When cubic Pd2Si [Fm-3m] is calculated with DFT-PBEsol, the atomic volume is 15.1 Å³ per atom. Experiment gives Pd2Si (P-62m) a volume of 13.94 Å³/atom (diffraction). We ran MACE-MPA-0 (machine-learned potential) on tetragonal WRb2OCl5 [I4mm] and found that its atomic volume is 30.0 Å³ per atom. We ran SevenNet-l3i5 (machine-learned potential) on monoclinic Tl3YLa2Se6 [C2/m] and found that its atomic volume is 31.8 Å³ per atom. When L12 MnPt3 [Pm-3m] (-1% biaxial strain in the (111) plane) is calculated with DFT-r2SCAN, the atomic volume is 14.8 Å³ per atom. Experiment gives unstrained MnPt3 (Pm-3m) a volume of 14.80 Å³/atom (diffraction). When rhombohedral Ga2O3 [R3m] ((0001) plane strained biaxially by -1%) is calculated with optB88-vdW, the atomic volume is 10.6 Å³ per atom. Measurements on unstrained Ga2O3 (C2/m) find a volume of 10.44 Å³/atom (273 K, diffraction). We ran HISS on monoclinic InAlCd4Sr2Si2 [C2] (pressurized to 0.5 GPa) and found that its atomic volume is 23.6 Å³ per atom. When rhombohedral Zn2Hg2SSe3 [R3m] is calculated with DFT-PBEsol, the atomic volume is 24.6 Å³ per atom. We ran r2SCAN+rVV10 on cubic InFeMn2 [F-43m] (remark: not the ground state) and found that its atomic volume is 15.4 Å³ per atom. When LiAgS [Cmme] is calculated with DFT-PBEsol, the atomic volume is 18.5 Å³ per atom. We ran DFT-PBEsol on tetragonal Al5P4As [I-4m2] (-2.4% axial strain in the [100] direction) and found that its atomic volume is 20.7 Å³ per atom. We ran DFT-PBEsol on Sr2Ag2PSb [Amm2] and found that its atomic volume is 25.1 Å³ per atom. We ran PET-OMAD-S (machine-learned potential) on delafossite AgAlO2 [R-3m] (+1.6% biaxial strain in the (10-10) plane) and found that its atomic volume is 11.2 Å³ per atom. In experiments on unstrained AgAlO2 (P63/mmc), the volume is 11.09 Å³/atom (diffraction).